First-principles data

Na2BaSrSb2 in P-4m2 by HISS → theoretical smallest direct gap 2.237 eV, hole mass (harmonic mean over directions) 1.067 m_e, shear modulus (Hill average) 11.98 GPa, Young's modulus (Hill average) 30.97 GPa, elastic constant C11 41.11 GPa, elastic constant C12 19.21 GPa
indium orthovanadate (InVO₄) in Cmcm, #63, (100) plane strained biaxially by +1.5%, remaining dimensions unchanged by DD-r2SCANH → theoretical smallest direct gap 5.879 eV
Rb2BiIO6 in Fm-3m, on the lattice of K2BiIO6 by evGW0@r2SCAN → theoretical smallest direct gap 3.754 eV
Zr₃GeO₈ in I4̄2m, #121, (110) plane strained biaxially by +2%, remaining dimensions unchanged by PBEsol → theoretical smallest direct gap 4.095 eV
YAlN₂ in P3m1, #156, -3% strain applied along the [11̄00] axis by GW (G₀W₀@r2SCAN) → theoretical smallest direct gap 3.702 eV
Ba₄N₂Se in Cmcm, #63 by HSE06 → theoretical smallest direct gap 1.002 eV
rock-salt CaO in Fm-3m, -3% biaxial strain in the (111) plane, other dimensions held by PBEsol+D3(BJ) → theoretical smallest direct gap 3.854 eV; vs measured: unstrained CaO (Fm-3m): smallest direct gap 7.08 eV (assigned to Γ though others put the least direct gap at X, at an unstated temperature)
CsNaTeBr4Cl2 in C2 by AM05 → theoretical smallest direct gap 2.872 eV
ordered MgS₀.₅Te₀.₅ in R3m, #160 by GW (G₀W₀@r2SCAN) → theoretical smallest direct gap 3.093 eV
zirconium fluoride (ZrF₄) in Fddd, #70, in the PtF₄ lattice by HSE06 → theoretical smallest direct gap 7.790 eV
Ba₅Sb₂OSe in P4/mmm, #123 by DD-RSH-CAM → theoretical smallest direct gap 1.334 eV
K₂CaHfS₄ in P2/m, #10 by HSE06 → theoretical smallest direct gap 2.261 eV
Cs₂LiInCl₆ in P3̄m1, #164, +1.5% strain applied along the [11̄00] axis by DD-r2SCANH+SOC → theoretical smallest direct gap 7.173 eV
Na₃HF₂ in Immm, #71 by evGW0@r2SCAN → theoretical smallest direct gap 9.688 eV
ordered MgSe₀.₈Te₀.₂ in R3m, #160 by r2SCAN-L → theoretical smallest direct gap 2.071 eV
chalcopyrite-type zinc tin antimonide, +1.2% (001) biaxial strain by HSE06 → theoretical smallest direct gap 0.335 eV, energy relative to the unstrained cell 1.919 meV/atom, mean in-plane stress, positive in tension 0.872 GPa; vs measured: unstrained ZnSnSb2 (chalcopyrite, I-42d): band gap 0.4 eV